DFT results

| Compound | Space group | System | lab value | Method | Remark | Result |
|---|---|---|---|---|---|---|
| 3R-MoS2 | R3m | +2.25% biaxial strain in the (0001) plane | unstrained MoS2 (R3m): volume 17.61 Å³/atom (diffraction) | GFN1-xTB (tight binding) | doubtful: it relaxed to a cell whose proportions differ from the given one's by over 8% | volume 18 Å³ per atom |
| HgCr2Al2O7 | C2/c | - | - | PBE+U | - | largest spin moment on one atom 2.940 μB |
| double perovskite Ba2CaTeO6 | - | 3 GPa | Ba2CaTeO6 (Fm-3m) at ambient pressure: highest zone-centre phonon 748 cm⁻¹ (powder, Raman) | PBEsol | without LO-TO splitting | top optical phonon 756 cm⁻¹ |
| WHfS3Se | P3m1 | - | - | LDA | - | energy of formation -1.1 eV per atom |
| HfZr2N3 | P-6m2 | under biaxial strain of +1% in the (0001) plane | - | AM05 | - | density of states within about 0.4 eV of the Fermi level 0.238 states/eV per atom |
| TiSnS4 | P-3m1 | same cell size and shape as HfSnS4 | - | HSE06 | - | calculated band gap 1.3 eV |
| ordered Ge0.5Sn0.5O2 | P-4m2 | same cell size and shape as HfSnO4 | - | PBE | doubtful: the gap is so narrow that the bands may be crossed or inverted | calculated smallest direct gap 0.090 eV |
| Pd4Se3S5 | R3 | -0.8% biaxial strain in the (0001) plane | - | PW91 | - | density of states within about 0.4 eV of the Fermi level 0.579 states/eV per atom |
| vacancy-ordered double perovskite Rb2TeCl6 | Fm-3m | -2.4% biaxial strain in the (001) plane | - | AM05 | - | hole mass (harmonic mean over directions) 1.832 m_e; energy relative to the unstrained cell 1.926 meV/atom; mean in-plane stress, positive in tension -0.453 GPa |
| Ti4Co5Ni | P4/mmm | - | - | RPBE | - | spin polarisation near the Fermi level -11.73 % |
| AgCo7O8 | R-3m | -1.5% uniaxial strain along [0001] | - | PBE | - | lattice constant a 5.929 Å; lattice constant c 15.38 Å; density 6.899 g/cm³; mean distance to the nearest neighbour 2.033 Å; shortest distance from Ag to its first shell of neighbours 2.374 Å; longest distance from Ag to its first shell of neighbours 2.374 Å |
| SbVSe4 | P-6m2 | - | - | LDA | - | net moment 0.1 μB per atom |